Computed values

Within PBE+D3(BJ), VMoSSeTe2 (P3m1) is found to have an atomic volume of 21 Å^3/atom.
Within vdW-DF-cx, C15 NaAu2 is found to have an atomic volume of 20 Å^3/atom. In experiments on it, the volume is 20.16 Å³/atom (diffraction).